DFT results

compound, space group, system, expt., theory, remark, result
CaLaPdAu, F-43m, -, -, revTPSS, -, volume 23.7 Å³/atom
monoclinic Mg1 O6 Sb2, "C2/m, No. 12", -, -, HSE06, -, bulk modulus 111 GPa
rhombohedral As1 Bi1 O6 Sc2, "R3m, No. 160", -, -, r2SCAN, without LO-TO splitting, top optical phonon 751 cm-1
rhombohedral ordered Sr₀.₅Ca₁.₅NF, "R3̄m, No. 166", -, -, r2SCAN, -, theoretical band gap 2.01 eV
hexagonal ordered Hf₀.₇₅Zr₀.₂₅, "P6̄m2, No. 187", -, -, PBEsol, -, density 11.92 g/cm³; mean distance to the nearest neighbour 3.101 Å; lattice constant a 3.164 Å; lattice constant c 10.07 Å; mean distance from the Hf site to its 12 nearest neighbours 3.134 Å
Li2CdZnAs2, R3m, on the lattice of Li2CdZnP2, -, M06-SX, -, theoretical smallest direct gap 1.536 eV
YCuGa5, P4/mmm, -, -, r2SCAN, -, density 6.652 g/cm³; mean distance to the nearest neighbour 2.654 Å; lattice constant a 4.296 Å; lattice constant c 6.779 Å; mean distance from the Ga site to its first shell of neighbours 2.911 Å
cubic Au5 Sc1, "F4̄3m, No. 216", in the YAu₅ lattice, -, PBEsol, -, density of states within about 0.2 eV of the Fermi level 0.588 states/eV per atom
cubic Cu4 Mg3 Zr1, "Im3̄m, No. 229", -, -, PET-OMat-S (machine-learned potential), -, volume 16.4 Å³/atom
rhombohedral ordered Sc₀.₆Al₀.₄N, "R3̄m, No. 166", -, -, r2SCAN, -, volume 10.1 Å³/atom
tetragonal Ag2 Al1 B1 S4, "I4̄, No. 82", -, -, r2SCAN, without LO-TO splitting, top optical phonon 603 cm-1
rhombohedral K1 Li2 Sb1, "R3̄m, No. 166", -, -, PBEsol, -, volume 26.8 Å³/atom
rhombohedral Ag1 Ca1 I1 S1, "R3̄m, No. 166", -, -, HSE06+D3, -, lowest optical phonon at the zone centre (negative if imaginary) 32.67 cm⁻¹
Ta5WCN5, P3m1, -, -, r2SCAN, -, resistivity from phonons at 300 K (in the basal plane) 37.45 μΩ cm; resistivity from phonons at 300 K (along c) 2681 μΩ cm; electron-phonon coupling constant λ 0.260; electrons' mean free path at 300 K 4.832 nm
KYF4, P4/mmm, -, -, PBEsol, -, energy of formation -3.73 eV/atom
tetragonal Cs1 Hg1 Na1 Se2, "I4̄m2, No. 119", -, -, PET-OMat-S (machine-learned potential), without LO-TO splitting, top optical phonon 211 cm-1
orthorhombic C1 N1 Ru2 W2, "Imm2, No. 44", -, -, PET-OMAD-S (machine-learned potential), -, lowest optical phonon at the zone centre (negative if imaginary) 95.85 cm⁻¹
trigonal As1 Se1 Zn1, "P3̄m1, No. 164", -, -, r2SCAN+D3(BJ), -, theoretical band gap 0.00 eV
tetragonal Au1 Ba1 Ge2 In1, "I4mm, No. 107", in the BaAuAlGe₂ lattice, -, WC, -, density of states within about 0.2 eV of the Fermi level 0.342 states/eV per atom
cubic Co1 S1, "F4̄3m, No. 216", -, Co1 S1 (P63/mmc): volume = 12.66 Å³/atom (diffraction), r2SCAN+rVV10, -, volume 14.8 Å³/atom
rhombohedral Pb1 S1 Se4 Zn4, "R3m, No. 160", in the CdZn₄SSe₄ lattice, -, GW (G0W0@PBE), -, theoretical smallest direct gap 1.740 eV
orthorhombic Al1 Gd1 Pd1 Zn2, "Imm2, No. 44", -, -, PBEsol, without LO-TO splitting, top optical phonon 275 cm-1
triclinic Sc1 Se1 Te1, "P1, No. 1", -, -, BEEF-vdW, -, theoretical band gap 0.00 eV
Ba2BeN2, I4/mmm, -, -, PBEsol, without LO-TO splitting, top optical phonon 1179 cm-1